Computed values

## cubic CsTlRuCl$_{6}$ (space group F$\bar{4}$3m, #216)
PBEsol results
formation energy: -1.07 eV/atom

## rhombohedral Pb$_{3}$SnHgSe$_{5}$ (space group R3m, #160)
PET-OMat-S (machine-learned potential) results
V/N: 28.4 Å^3/atom

## orthorhombic Nb$_{6}$AgPd$_{3}$ (space group Amm2, #38)
WC results
electronic density of states near the Fermi level (within about 0.2 eV): 0.790 states/eV per atom

## hexagonal CmCl$_{3}$ (space group P6$_{3}$/m, #176), applied [11$\bar{2}$0]–[1$\bar{1}$00] shear of +3.6%
r2SCAN results
net magnetic moment μ: 1.75 Bohr magnetons per atom

## Sn2Pb2GeSTe4 (space group Imm2), +1% biaxial strain in the (001) plane
HSE06@PBE results
calculated E$_{g}$^dir: 0.976 eV

## monoclinic ZnVO$_{3}$ (space group C2/c, #15), nonmagnetic calculation
SOGGA results
electronic density of states near the Fermi level (within about 0.4 eV): 0.660 states/eV per atom

## trigonal Ba$_{3}$Nb$_{2}$SnO$_{9}$ (space group P$\bar{3}$m1, #164), under biaxial strain of +2% in the (10$\bar{1}$0) plane
r2SCAN results
lattice constant c: 7.265 Å
density: 6.659 g/cm^3
mean nearest-neighbor separation: 2.231 Å
minimum distance from Sn to its nearest neighbors: 2.069 Å
distance from tin to the furthest atom in its first coordination sphere: 2.100 Å
perpendicular strain ε$_{⊥}$ along the (10$\bar{1}$0) normal: -1.490 %

## hexagonal lanthanum fluoride (LaF$_{3}$) (space group P6$_{3}$/mmc, #194)
PBEsol results
unit cell dimension a: 4.124 Å
lattice constant c: 7.282 Å
density: 6.067 g/cm^3
mean nearest-neighbor separation: 2.392 Å
minimum distance from F to its nearest neighbors: 2.381 Å
distance from fluorine to the furthest atom in its first coordination sphere: 2.684 Å
experimental value: a = 4.148, c = 7.354 Å (tysonite, hexagonal); LaF3 (P-3c1): density 5.9 g/cm³ (293 K)

## CrCo2 (space group Cmcm), +1% biaxial strain in the (001) plane
optB86b-vdW results
electronic density of states near the Fermi level (within about 0.2 eV): 1.160 states/eV per atom

## rhombohedral FeAu (space group R$\bar{3}$m, #166), ferromagnetic (11$\bar{2}$0) planes stacked antiferromagnetically
PBEsol+SOC results
net magnetic moment μ: 0.00 Bohr magnetons per atom

## cubic Sc$_{4}$TiTe$_{3}$ (space group Pm$\bar{3}$m, #221)
MACE-MPA-0 (machine-learned potential) results
lowest Γ-point phonon frequency excluding acoustic modes (imaginary reported as negative): -119.1 cm-1

## MgCdZnHgTe4 (space group Pmm2)
PBEsol results
calculated energy gap: 0.60 eV

## rhombohedral WMoSi$_{3}$C$_{5}$ (space group R3m, #160), under biaxial strain of -3% in the (0001) plane
r2SCAN results
electronic density of states near the Fermi level (within about 0.2 eV): 0.358 states/eV per atom
E$_{strained}$ − E$_{unstrained}$: 35.03 meV/atom
avg. in-plane stress (+ = tension): -17.14 GPa

## orthorhombic TiZr$_{2}$C$_{2}$ (space group Immm, #71), under biaxial strain of +1% in the (001) plane
LDA results
electronic density of states near the Fermi level (within about 0.2 eV): 0.517 states/eV per atom

## orthorhombic PtRh$_{3}$Al (space group Imm2, #44)
r2SCAN results
formation energy: -0.41 eV/atom

## C10Br8 (space group P21/c)
rVV10 results
incompressibility: 14 GPa

## trigonal BaMnO$_{2}$ (space group P3$_{1}$21, #152)
SevenNet-0 (machine-learned potential) results
G$_{VRH}$: 22.98 GPa
E$_{Hill}$: 61.75 GPa
elastic tensor component C$_{11}$: 93.19 GPa
elastic tensor component C$_{12}$: 49.96 GPa
elastic tensor component C$_{13}$: 51.21 GPa
elastic tensor component C$_{33}$: 101.8 GPa

## rhombohedral copper aluminum disulfide (CuAlS$_{2}$) (space group R3m, #160)
AM05 results
V/N: 18.5 Å^3/atom
experimental value: CuAlS2 (I-42d): volume 18.38 Å³/atom (diffraction)

## tetragonal Ag$_{2}$MnSnS$_{4}$ (space group I$\bar{4}$, #82)
PBEsol results
V/N: 22.5 Å^3/atom

## tetragonal Co$_{2}$Al$_{3}$ (space group I4/mmm, #139)
r2SCAN results
electronic density of states near the Fermi level (within about 0.2 eV): 0.268 states/eV per atom
spin polarization P close to the Fermi level: 55.12 %
maximum local spin moment: 0.741 μ_B

## rhombohedral TaSi$_{6}$CGe$_{6}$ (space group R3m, #160)
PBEsol results
formation energy: 0.27 eV/atom

## rhombohedral CaYSe$_{2}$ (space group R$\bar{3}$m, #166)
LDA results
electronic density of states near the Fermi level (within about 0.2 eV): 0.350 states/eV per atom
mean carrier speed at the Fermi energy: 6.621 10⁵ m/s

## rhombohedral Sb$_{3}$AsP$_{12}$ (space group R3m, #160)
LDA results
remark: doubtful: it includes the strain energy of another functional's geometry
formation energy: 0.18 eV/atom

## triclinic C$_{34}$H$_{44}$ (space group P$\bar{1}$, #2), pressurized to 1.5 GPa
BEEF-vdW results
directional harmonic mean hole mass ⟨1/m$_{h}$*⟩⁻¹: 6.087 m_e

## orthorhombic HgBrI (space group Cmc2$_{1}$, #36), pressurized to 1 GPa
HSE06+D3 results
distance from iodine to the furthest atom in its first coordination sphere: 2.633 Å
relative change in volume ΔV/V$_{0}$: -11.49 %

## hexagonal BaAuSn (space group P$\bar{6}$m2, #187)
PBEsol results
θ$_{D}$ from elastic constants: 166.0 K

## rhombohedral SrPdBr$_{6}$ (space group R$\bar{3}$, #148)
MS0 results
V/N: 31.3 Å^3/atom

## monoclinic Cr$_{2}$Fe$_{5}$Pd$_{3}$ (space group P2/m, #10), applied [001]–[010] shear of +1.12%
r2SCAN results
calculated energy gap: 0.00 eV

## tetragonal ZnLuAlSe$_{4}$ (space group I$\bar{4}$, #82)
HSE06+BSE results
median photon energy hν for optical transitions: 5.498 eV

## ferroelectric orthorhombic hafnia
HSE06 results
formation energy: -3.73 eV/atom
experimental value: HfO2 (phase not stated): formation enthalpy -273.6 kcal/mol (298.15 K, combustion calorimetry)

## triclinic ReTe$_{2}$Cl$_{12}$ (space group P$\bar{1}$, #2), +2.4% strain along [001], no Poisson relaxation
r²SCAN-L results
net magnetic moment μ: 0.20 Bohr magnetons per atom

## cubic Ta$_{2}$MoOs (space group Fm$\bar{3}$m, #225), at the lattice parameters of Ta$_{2}$MoFe
MACE-MPA-0 (machine-learned potential) results
speed of sound (longitudinal, polycrystalline): 6.179 km s⁻¹
aggregate shear-wave velocity V$_{S}$: 3.118 km s⁻¹
θ$_{D}$ from elastic constants: 415.8 K